With optB86b-vdW, we obtain for rock-salt YbSe an elastic stiffness coefficient c33 of 154 GPa, an elastic stiffness coefficient c44 of 29.4 GPa and an elastic stiffness coefficient c66 of 29.4 GPa. Calculations on Ca4GdO(BO3)3 (Cm) with optB86b-vdW yield an elastic stiffness coefficient c33 of 161 GPa, an elastic stiffness coefficient c44 of 26.6 GPa and an elastic stiffness coefficient c66 of 50.3 GPa. Calculations on NaCl-type YbS with RPBE yield an elastic stiffness coefficient c33 of 135 GPa, an elastic stiffness coefficient c44 of 36.1 GPa and an elastic stiffness coefficient c66 of 36.1 GPa. Calculations on rock-salt LaTe (Fm-3m) with DFT (LDA) yield an elastic stiffness coefficient c33 of 173 GPa, an elastic stiffness coefficient c44 of 8.2 GPa and an elastic stiffness coefficient c66 of 8.2 GPa. In experiments on BAs (F-43m), the C44 is 149 GPa (zinc blende, single crystal, 300 K, picosecond ultrasonics with literature bulk modulus). Calculations on cubic BAs (F-43m) with r²SCAN+D3 yield an elastic stiffness coefficient c33 of 295 GPa, an elastic stiffness coefficient c44 of 161 GPa and an elastic stiffness coefficient c66 of 161 GPa. Experiment gives AgGaSe2 (I-42d) a C33 of 70.7 GPa (inelastic neutron scattering), a C44 of 21.2 GPa (inelastic neutron scattering) and a C66 of 24.7 GPa (inelastic neutron scattering). With r²SCAN+D3, we obtain for chalcopyrite AgGaSe2 an elastic stiffness coefficient c33 of 68.3 GPa, an elastic stiffness coefficient c44 of 16.7 GPa and an elastic stiffness coefficient c66 of 27.0 GPa. Calculations on tungsten boride (WB4) (P6_3/mmc) with optB88-vdW yield an elastic stiffness coefficient c33 of 948 GPa, an elastic stiffness coefficient c44 of 135 GPa and an elastic stiffness coefficient c66 of 213 GPa. With BLYP, we obtain for tetragonal Ni3P an elastic stiffness coefficient c33 of 209 GPa, an elastic stiffness coefficient c44 of 45.5 GPa and an elastic stiffness coefficient c66 of 46.1 GPa. With DFT-PBE, we obtain for YbTe (Fm-3m) an elastic stiffness coefficient c33 of 99.4 GPa, an elastic stiffness coefficient c44 of 19.0 GPa and an elastic stiffness coefficient c66 of 19.0 GPa. Measurements on AgCl (Fm-3m) find a C44 of 6.2 GPa (295 K). With B3LYP, we obtain for rock-salt AgCl (Fm-3m) an elastic stiffness coefficient c33 of 45.1 GPa, an elastic stiffness coefficient c44 of 9.1 GPa and an elastic stiffness coefficient c66 of 9.1 GPa. Calculations on brownmillerite-type Sr2Co2O5 (Ima2) with r²SCAN+D3 yield an elastic stiffness coefficient c33 of 197 GPa, an elastic stiffness coefficient c44 of 51.0 GPa and an elastic stiffness coefficient c66 of 57.5 GPa. With PBE+U, we obtain for CoP (Pnma) an elastic stiffness coefficient c33 of 304 GPa, an elastic stiffness coefficient c44 of 95.3 GPa and an elastic stiffness coefficient c66 of 110 GPa.